- Hf2Zr2CN3 in #8, 4/4 SL: PET-OMAD-S (machine-learned potential) enthalpy of formation -1.76 eV atom⁻¹
- FeSeS in #10, 1/1 SL: PET-OMat-S+D3(BJ) (machine-learned potential) enthalpy of formation -0.56 eV atom⁻¹
- AlSb in F-43m: mBJ hole effective mass mh* harmonically averaged over directions 0.221 mₑ [lab value: hole mass = 0.4 m_e (zincblende, 300 K)]
- CoNiSSe in P-6m2, 2 + 2 superlattice: PBE volume 14.1 A^3/atom
- MoSe2 (molybdenum diselenide), two-dimensional structure, bilayer, one layer rotated by 180°, Se at the hollow site: HSE06@PBE calculated direct band gap 2.084 eV
- Sr2Ca2As2O in #35, 2/2 SL: r²SCAN crystal density 3.966 g/cm^3, average nearest-neighbor distance ⟨dNN⟩ 2.651 angstrom, a 6.638 angstrom, unit cell dimension b 15.91 angstrom, c lattice constant 6.682 angstrom, average bond length from Sr to its 2 closest atoms 2.671 angstrom
- LiBiO3 (lithium bismuthate) in #167: PBE enthalpy of formation -1.18 eV atom⁻¹
- ZnSnO3 (zinc metastannate) in #160: rigid-ion Morse (force field) volume 11.5 A^3/atom
- Bi2Te3 (bismuth telluride), two-dimensional structure, 2L, θ = 180°, Te atop Te: HSEsol calculated direct band gap 1.325 eV
- siderite (iron carbonate): WC (remark: doubtful: it includes the strain energy of another functional's geometry) enthalpy of formation -1.20 eV atom⁻¹ [lab value: formation enthalpy = -747.68 kJ/mol (siderite, 298 K)]
- Nb2Mo2W2IrPt in #1, 4/4 SL: r²SCAN density of states N(E) averaged over approximately EF ± 0.4 eV 0.936 states/eV per atom
- fluorite-type cobalt disilicide: SevenNet-0 (machine-learned potential) volume 12.9 A^3/atom [lab value: volume = 12.87 Å³/atom (diffraction)]
- Cs2Na2TeS in P4mm, 1 + 1 superlattice: PBE+D3(BJ) ε∞ (isotropic average) 4.215, polarization-averaged long-wavelength refractive index 2.053, birefringence (ne − no) -0.015
- Tl2O (thallium(I) oxide), two-dimensional structure: HSE06@PBE calculated bandgap 1.47 eV
- W2SSe3 in #156: GFN1-xTB (tight binding) calculated bandgap 1.40 eV
- alpha-ThSi2-type lanthanum disilicide: PBE enthalpy of formation -0.67 eV atom⁻¹ [lab value: formation enthalpy = -0.633 eV/atom (298 K)]